{"formula": "wurtzite indium arsenide", "sg": "P63mc, No. 186", "xc": "GW (G0W0 from HSE06)", "calculated electronic band gap [eV]": 0.53, "expt.": "InAs (wurtzite, P63mc): band gap = 0.48 eV (nanostructure, 10 K, polarized photocurrent spectroscopy)"}
{"formula": "Fe2WZr", "sg": "P4/mmm, No. 123", "xc": "PBEsol", "net magnetic moment μ [μB/atom]": 0.44}
{"formula": "Pd2CaPAs", "sg": "I4mm, No. 107", "xc": "r²SCAN+rVV10", "cell volume per atom [Å3/atom]": 17.6}
{"formula": "RuHf2", "sg": "P-3m1, No. 164", "xc": "r²SCAN", "lowest zone-centre optic mode frequency (negative when imaginary) [cm^-1]": 84.22}
{"formula": "VMgI3Br", "sg": "C2/m, No. 12", "xc": "r²SCAN+D3(BJ)", "mean bond length at the I site for 3-fold coordination [angstrom]": 2.862, "mean bond length at the Br site for 3-fold coordination [angstrom]": 2.713}
{"formula": "Li2Si", "sg": "R-3m", "xc": "r²SCAN", "phonon resistivity ρ_ph perpendicular to c at room temperature [μΩ cm]": 13.43, "ρ_ph(300 K) along c [μΩ cm]": 49.70, "electron-phonon coupling constant λ": 0.263, "mean free path of electrons at room temperature [nm]": 13.37}
{"formula": "Al2PSb", "sg": "Pmc21", "case": "+2.4% uniaxial strain along [001]", "xc": "PBEsol", "cell volume per atom [Å3/atom]": 24.8}
{"formula": "GaSnCsCl6", "sg": "P312, No. 149", "xc": "r²SCAN+SOC", "cell volume per atom [Å3/atom]": 34.9}
{"formula": "1T-hafnium diselenide", "case": "(0001) biaxial strain, ε_∥ = -3.6%, ε_⊥ = 0", "xc": "TASK", "calculated E_g^dir [eV]": 1.986, "expt.": "unstrained HfSe2 (1T, P-3m1): smallest direct gap = 2.02 eV (reflectivity)"}
{"formula": "TaLuN2O", "sg": "Pmc21, No. 26", "xc": "PET-OMat-S (machine-learned potential)", "remark": "without LO-TO splitting", "highest-frequency Γ mode without LO–TO splitting [cm^-1]": 912}
{"formula": "La2TiTe", "sg": "R-3m", "case": "on the lattice of La2IrTe", "xc": "HSE06", "net magnetic moment μ [μB/atom]": 0.62}
{"formula": "ZrHfY4N6", "sg": "C2/m, No. 12", "case": "(001) biaxial strain, ε = -3.6%", "xc": "PET-MAD-S 1.6 (machine-learned potential)", "remark": "without LO-TO splitting", "highest-frequency Γ mode without LO–TO splitting [cm^-1]": 582}
{"formula": "Rh3NbTi2", "sg": "P4/mmm, No. 123", "xc": "r²SCAN", "formation energy per atom [eV/atom]": -0.70}
{"formula": "Al4SrS7", "sg": "C2/c, No. 15", "case": "uniaxial strain ∥ [010]: +2%", "xc": "r²SCAN", "remark": "without LO-TO splitting", "highest-frequency Γ mode without LO–TO splitting [cm^-1]": 523}
{"formula": "TaTlK2Se4", "sg": "I-42m, No. 121", "xc": "ωB97X", "calculated electronic band gap [eV]": 7.38}
{"formula": "GaCoCuSc", "sg": "F-43m, No. 216", "xc": "PBEsol", "average DOS within approximately ±0.2 eV of the Fermi level [states/eV per atom]": 0.737, "average v_F [10⁵ m/s]": 3.767, "G_Hill [GPa]": 48.21, "VRH-averaged elastic modulus E [GPa]": 129.8, "second-order elastic constant C11 [GPa]": 178.2, "second-order elastic constant C12 [GPa]": 121.5}
{"formula": "GeS2", "sg": "P41212", "xc": "PBEsol", "static relative permittivity": 10.6}
{"formula": "GeSnS3Se", "sg": "Pm, No. 6", "xc": "LDA", "cell volume per atom [Å3/atom]": 20.9}
{"formula": "In3Zn3Co3ZrHf2", "sg": "Imm2, No. 44", "xc": "HSE06", "mixing energy relative to ZrCoZnIn and HfCoZnIn in the F-43m structure [meV atom⁻¹]": -0.303}
{"formula": "GaIrZrMg", "sg": "F-43m, No. 216", "xc": "LDA", "electron effective mass [m_e]": 1.46}
{"formula": "MoHf5", "sg": "Cmmm, No. 65", "case": "cell parameters taken from Ta5Mo", "xc": "rVV10", "calculated electronic band gap [eV]": 0.00}
{"formula": "CsO3Br", "sg": "R3m, No. 160", "xc": "SevenNet-0 (machine-learned potential)", "cell volume per atom [Å3/atom]": 21.7}
{"formula": "GeSi5C2", "sg": "Pmm2, No. 25", "xc": "HSE06", "formation energy per atom [eV/atom]": 0.25}
{"formula": "Ti2NbN3", "sg": "Immm", "xc": "PBEsol", "average DOS within approximately ±0.2 eV of the Fermi level [states/eV per atom]": 0.405, "G_Hill [GPa]": 186.0, "VRH-averaged elastic modulus E [GPa]": 465.6, "direction-averaged ω_p [eV]": 7.604, "product of resistivity and electron mean free path, averaged over directions [10⁻¹⁶ Ω m²]": 6.319, "VRH Poisson's ratio": 0.251}
{"formula": "TiHfSi4", "sg": "C2/m, No. 12", "xc": "HISS", "calculated electronic band gap [eV]": 0.00}
{"formula": "Be3HgS3Se", "sg": "R3m, No. 160", "xc": "r²SCAN", "formation energy per atom [eV/atom]": -0.83}
{"formula": "TlSiS3", "sg": "P-31m, No. 162", "case": "(0001) biaxial strain, ε_∥ = +1.5%, ε_⊥ = 0", "xc": "rVV10", "remark": "without LO-TO splitting", "highest-frequency Γ mode without LO–TO splitting [cm^-1]": 476}
{"formula": "TiSi4C5", "sg": "R3m, No. 160", "xc": "PBEsol", "formation energy per atom [eV/atom]": -0.19}
{"formula": "MnCu2SiS3Te", "sg": "Cm, No. 8", "xc": "PET-OMat-S (machine-learned potential)", "remark": "not the ground state", "cell volume per atom [Å3/atom]": 20.4}
{"formula": "CsC4N3", "sg": "P-1", "xc": "HSE06", "calculated electronic band gap [eV]": 4.87}
{"formula": "Ba3CdO4", "sg": "Cmmm", "xc": "SOGGA", "G_Hill [GPa]": 26.13, "VRH-averaged elastic modulus E [GPa]": 69.34, "VRH Poisson's ratio": 0.327, "polycrystalline longitudinal elastic wave velocity v_l [km s⁻¹]": 3.947, "transverse sound velocity v_t of the polycrystalline aggregate [km s⁻¹]": 2.001}
{"formula": "ZrSc2Al9", "sg": "P-3m1", "xc": "WC", "average DOS within approximately ±0.4 eV of the Fermi level [states/eV per atom]": 0.345}